Computed values

r2SCAN+rVV10 predicts that Nd3GeTe2 (space group Fddd) has a volume per atom of 30.7 Å³ per atom.
r2SCAN gives LiSbO3 (lithium antimonate) (space group Pnna) a volume per atom of 10.8 Å³ per atom. As measured, it has a volume of 10.78 Å³/atom (diffraction).
r2SCAN gives zeta-Ti4N3 a volume per atom of 10.7 Å³ per atom.
r2SCAN+rVV10 predicts that Ho2PoS2 (space group Immm) has a volume per atom of 30.1 Å³ per atom.